{"compound": "D022 TaAl3", "method": "PET-MAD-S 1.6 (machine-learned potential)", "V/N [A^3/atom]": 16, "observed": "volume = 15.75 Å³/atom (293 K, diffraction)"}
{"compound": "rhombohedral ordered In0.5Ga0.5O", "space_group": "R-3m, no. 166", "method": "PET-OMAD-S (machine-learned potential)", "V/N [A^3/atom]": 13}
{"compound": "tetragonal ordered Ta0.75Nb0.25C", "space_group": "P4/mmm, no. 123", "method": "DFT-PBEsol", "V/N [A^3/atom]": 11}
{"compound": "beta-BaCu2S2", "system": "+1% biaxial strain parallel to (001)", "method": "DFT-PBEsol", "V/N [A^3/atom]": 19, "observed": "unstrained BaCu2S2 (Pnma): volume = 19.67 Å³/atom (diffraction)"}
{"compound": "B2 CoAl", "space_group": "Pm-3m", "method": "CHGNet 0.3.0 (machine-learned potential)", "V/N [A^3/atom]": 12}
{"compound": "cubic SrPb3", "space_group": "Pm-3m, no. 221", "method": "DFT-PBE", "V/N [A^3/atom]": 33, "observed": "SrPb3 (P4/mmm): volume = 30.84 Å³/atom (diffraction)"}
{"compound": "tetragonal CuTlSe2", "space_group": "I-42d, no. 122", "method": "DFT-PBEsol", "V/N [A^3/atom]": 25, "observed": "volume = 24.81 Å³/atom (diffraction)"}
{"compound": "rhombohedral Ti2Mo3", "space_group": "R-3m, no. 166", "method": "BLYP", "V/N [A^3/atom]": 16}